According to LDA, ordered chalcopyrite zinc tin diphosphide (uniaxial [001] strain of +1.6%, laterally clamped) has an energy relative to the unstrained structure of 2.064 meV per atom and an applied uniaxial stress (σ > 0 for tension) of 1.888 GPa. At the r2SCAN-L level, orthorhombic Zr3Mn3Co3Si2Ge [Imm2] (remark: doubtful: it includes the strain energy of another functional's geometry) shows a ΔE_mix vs. F-43m ZrMnCoGe and F-43m ZrMnCoSi of 0.361 meV per atom. According to PBEsol, tetragonal VNiGa [I4mm] has an elastic stiffness constant C13 of 164.7 GPa, an elastic stiffness constant C33 of 239.5 GPa, an elastic stiffness constant C44 of 134.8 GPa, an orientationally averaged unscreened plasma frequency of 3.959 eV, a Drude ħω_p (ab-plane component) of 3.862 eV and a bare c-axis plasma frequency ωp,c of 4.148 eV. According to PET-OMAD-S (machine-learned potential), tetragonal ordered InP0.2As0.8 [I-4m2] has a polycrystalline shear modulus in the Voigt-Reuss-Hill approximation of 26.33 GPa, a Young's modulus E in the Hill approximation of 68.20 GPa, an elastic stiffness constant C11 of 97.16 GPa, an elastic stiffness constant C12 of 25.46 GPa, an elastic stiffness constant C13 of 44.19 GPa and an elastic stiffness constant C33 of 77.26 GPa. At the PBEsol level, rhombohedral MgPb3Se3Te [R3m] (lattice parameters set to CdPb3Se3Te values) (remark: without LO-TO splitting) shows a highest-frequency Γ mode without LO–TO splitting of 275 cm⁻¹. According to r2SCAN, Nb2WMo [C2/m] has a length of lattice vector a of 5.599 Å, a b-axis lattice constant of 9.083 Å, a lattice parameter c of 2.790 Å, a density of 11.57 g cm⁻³, an average nearest-neighbor distance of 2.784 Å and a conventional-cell β of 109.6 degrees. According to r2SCAN+rVV10+SOC, rhombohedral PdPtBr6 [R-3] has a density of electronic states g(E) within roughly 0.2 eV on either side of the Fermi level of 0.748 states/eV per atom. At the PBEsol level, trigonal InAlWO6 [P-31c] shows a static dielectric constant of 23. According to TM, monoclinic HfMoSn2S8 [C2/m] has an enthalpy of formation of -0.8 eV atom⁻¹. According to HSEsol, TaNb2Sb3 [Imm2] (at 6 GPa) has a cell volume per atom of 20 Å3/atom. At the LDA level, hexagonal Ba2PtCuSb2 [P-6m2] shows a density of electronic states g(E) within roughly 0.2 eV on either side of the Fermi level of 0.456 states/eV per atom. According to WC, CrB-type VB [Cmcm] (-2.4% uniaxial strain along [010]) has a cell volume per atom of 9 Å3/atom. Measurements on unstrained VB (Cmcm) find a volume of 9.43 Å³/atom (diffraction). According to SevenNet-l3i5 (machine-learned potential), rhombohedral Nb2V3Fe [R-3m] (-3% (0001) biaxial strain) has a lowest optical phonon frequency at Γ (imaginary shown as negative) of 118.5 cm⁻¹. At the HISS level, orthorhombic TaW3Rh2 [Cmmm] shows a density of electronic states g(E) within roughly 0.2 eV on either side of the Fermi level of 0.414 states/eV per atom. According to optB88-vdW, tetragonal CdNbPt2 [P4/mmm] has a density of electronic states g(E) within roughly 0.2 eV on either side of the Fermi level of 0.432 states/eV per atom. At the r2SCAN level, monoclinic MgV2S6 [C2/m] (+3% (001) biaxial strain) (remark: doubtful) shows a one-third of the trace of the high-frequency dielectric tensor of 8.899 and a long-wavelength refractive index n∞ averaged over polarisation directions of 2.983.